In experiments on In2PtCa (Cmcm), the resistivity is 20 μΩ cm (295 K).
Task: estimate the PBEsol with spin–orbit coupling result for orthorhombic In<sub>2</sub>PtCa [No. 63].
Answer: resistivity at 300 K (a) 15 μΩ cm, resistivity at 300 K (b) 24 μΩ cm and resistivity at 300 K (c) 13 μΩ cm

Task: estimate the r²SCAN result for tetragonal TlTh<sub>2</sub> [No. 140].
Answer: resistivity at 300 K (a) 55 μΩ cm and resistivity at 300 K (c) 33 μΩ cm

Task: estimate the PBEsol result for MgMnPt6 [P4/mmm].
Answer: resistivity at 300 K (a) 13 μΩ cm and resistivity at 300 K (c) 16 μΩ cm

Task: estimate the PBEsol with spin–orbit coupling result for tetragonal AlPt<sub>5</sub>P [No. 123].
Answer: resistivity at 300 K (a) 27 μΩ cm and resistivity at 300 K (c) 16 μΩ cm

Task: estimate the r²SCAN result for Mo3S4 [R-3].
Answer: resistivity at 300 K (a) 500 μΩ cm and resistivity at 300 K (c) 540 μΩ cm

Task: estimate the PBEsol result for tetragonal CuNi [No. 129].
Answer: resistivity at 300 K (a) 2.9 μΩ cm and resistivity at 300 K (c) 3.2 μΩ cm

Q: What does r²SCAN give for orthorhombic LaLiGe<sub>2</sub> [No. 62]?
A: The resistivity at 300 K (a) is 120 μΩ cm, the resistivity at 300 K (b) is 48 μΩ cm and the resistivity at 300 K (c) is 150 μΩ cm.

Task: estimate the r²SCAN result for δ-Al<sub>3</sub>Ni<sub>2</sub>.
Answer: resistivity at 300 K (a) 4.5 μΩ cm and resistivity at 300 K (c) 6.5 μΩ cm

Q: What does r²SCAN give for tetragonal AuPdYSi<sub>2</sub> [No. 119]?
A: The resistivity at 300 K (a) is 17 μΩ cm and the resistivity at 300 K (c) is 8.9 μΩ cm.

Task: estimate the r²SCAN result for NiIr8 [I4/mmm].
Answer: resistivity at 300 K (a) 16 μΩ cm and resistivity at 300 K (c) 14 μΩ cm

Task: estimate the r²SCAN result for tetragonal Pd<sub>4</sub>Se [No. 114].
Answer: resistivity at 300 K (a) 48 μΩ cm and resistivity at 300 K (c) 70 μΩ cm

Q: What does PBEsol with spin–orbit coupling give for orthorhombic AlIrRhY<sub>2</sub> [No. 44]?
A: The resistivity at 300 K (a) is 24 μΩ cm, the resistivity at 300 K (b) is 83 μΩ cm and the resistivity at 300 K (c) is 110 μΩ cm.

Task: estimate the r²SCAN result for Pt5InSi [P4/mmm].
Answer: resistivity at 300 K (a) 14 μΩ cm and resistivity at 300 K (c) 19 μΩ cm

As measured, Sn4As3 (R-3m) has a resistivity of 34 μΩ cm (single crystal, in the basal plane, 300 K, four-probe).
Q: What does PBEsol with spin–orbit coupling give for rhombohedral Sn<sub>4</sub>As<sub>3</sub> [No. 166]?
A: The resistivity at 300 K (a) is 15 μΩ cm and the resistivity at 300 K (c) is 34 μΩ cm.

Task: estimate the PBEsol with spin–orbit coupling result for tetragonal GaPt<sub>5</sub>Ti [No. 123].
Answer: resistivity at 300 K (a) 13 μΩ cm and resistivity at 300 K (c) 36 μΩ cm

Q: What does PBEsol give for Ni3Pt [I4/mmm]?
A: The resistivity at 300 K (a) is 4.5 μΩ cm and the resistivity at 300 K (c) is 5.6 μΩ cm.

Task: estimate the PBEsol result for tetragonal Pt<sub>5</sub>Pd<sub>2</sub>Co [No. 139].
Answer: resistivity at 300 K (a) 31 μΩ cm, resistivity at 300 K (b) 32 μΩ cm and resistivity at 300 K (c) 47 μΩ cm

Q: What does r²SCAN give for tetragonal InPdMg<sub>2</sub> [No. 123]?
A: The resistivity at 300 K (a) is 5.8 μΩ cm and the resistivity at 300 K (c) is 7.2 μΩ cm.

Q: What does r²SCAN give for tetragonal Zn<sub>4</sub>ZrSc<sub>5</sub> [No. 123]?
A: The resistivity at 300 K (a) is 44 μΩ cm and the resistivity at 300 K (c) is 150 μΩ cm.

Q: What does PBEsol with spin–orbit coupling give for NiAs-type SnPt [No. 194]?
A: The resistivity at 300 K (a) is 7.0 μΩ cm and the resistivity at 300 K (c) is 16 μΩ cm.

Q: What does r²SCAN give for tetragonal CuPd<sub>3</sub>Zr<sub>2</sub> [No. 99]?
A: The resistivity at 300 K (a) is 9.8 μΩ cm and the resistivity at 300 K (c) is 16 μΩ cm.

Task: estimate the PBEsol with spin–orbit coupling result for Hf6RhSb2 [P-62m].
Answer: resistivity at 300 K (a) 130 μΩ cm and resistivity at 300 K (c) 20 μΩ cm

Task: estimate the r²SCAN result for orthorhombic NiYSi<sub>3</sub> [No. 65].
Answer: resistivity at 300 K (a) 20 μΩ cm, resistivity at 300 K (b) 85 μΩ cm and resistivity at 300 K (c) 25 μΩ cm

Task: estimate the PBEsol result for HfMn6Ge6 [P6/mmm].
Answer: resistivity at 300 K (a) 76 μΩ cm and resistivity at 300 K (c) 80 μΩ cm